Crystal & Space group & System & Functional & Remark & Result & experimental value \\
\hline
Ta6Mo5Mn & Immm & (011)-oriented surface & r²SCAN & - & surface energy 3.08 J/m2 & - \\
Sr5Mn2N6 & C2/c & - & r²SCAN & - & shear modulus 40 GPa; Young's modulus 104 GPa & - \\
HfP2S6 & Fdd2 & - & HSE06 & - & computed least direct gap 3.38 eV; computed band gap with spin-orbit coupling 3.30 eV & - \\
zircon-type calcium chromate & - & - & r²SCAN & - & volume 13.6 Å³/atom & volume 13.89 Å³/atom (diffraction) \\
Y2(SeO3)2(SeO4) & C2/c & (53-2)-oriented surface & r²SCAN & perhaps lowered by a distortion & surface energy 0.42 J/m2 & - \\
NaYCl4 & P-1 & - & r2SCAN+rVV10 & - & shear modulus 14 GPa; Young's modulus 36 GPa & - \\
Sc4SbS3 & Cmmm & - & r²SCAN & - & net moment 0.00 μB/atom & - \\
rhodium diarsenide & P2_1/c & - & r²SCAN & - & net moment 0.00 μB/atom & - \\
C2H7NS & Cc & - & r2SCAN+rVV10 & - & energy of formation -0.20 eV/atom & - \\
Ti2In2N & P63/mmc & - & r²SCAN & - & density 6.85 g/cm³; energy above competing phases 32 meV/atom; cohesive energy 4.73 eV/atom; states at Fermi level 0.57 per eV per atom & - \\
Sr2CaO3 & Fddd & - & r²SCAN & - & net moment 0.00 μB/atom & - \\
AgCdAlTe3 & C222_1 & - & r2SCAN+rVV10 & - & bulk modulus 47 GPa & - \\
Fe5Co & Cmmm & (100)-oriented surface & r²SCAN & - & work function 4.88 eV & - \\
WMn2B4 & Immm & (015)-oriented surface & r²SCAN & - & work function 4.54 eV & - \\
RaCaFe4O7 & Cc & - & r2SCAN+U & - & bulk modulus 102 GPa & - \\
HgAl2Sb2O7 & R32 & - & r²SCAN & - & density 5.59 g/cm³; energy above competing phases 221 meV/atom; cohesive energy 4.64 eV/atom & - \\
Bi2FeO6 & P321 & - & r²SCAN & - & energy of formation -1.20 eV/atom & - \\
CdIn2SiAs4 & I-42m & - & r²SCAN & - & energy of formation -0.29 eV/atom & - \\
GaIr2O6 & P321 & - & r²SCAN & the magnetic order is undecided & net moment 0.00 μB/atom & - \\
Fe3IrSi4 & R3 & - & r²SCAN & - & bulk modulus 195 GPa & - \\
Hf3MoN4 & Pm-3m & - & r²SCAN & - & bulk modulus 278 GPa & - \\
strontium zirconate & Pnma & - & diffusion Monte Carlo on cohesion (with LDA's fixed nodes) & - & cohesive energy by diffusion Monte Carlo 6.845 eV per atom & - \\
LaCoAl4 & Pmma & - & r2SCAN with spin-orbit coupling & - & inversion energy by r2SCAN (negative if inverted) -2.96 eV & - \\
Na2Sb2(C2O4)F6 & C2/c & - & r²SCAN & - & volume 13.9 Å³/atom & volume 13.81 Å³/atom (diffraction) \\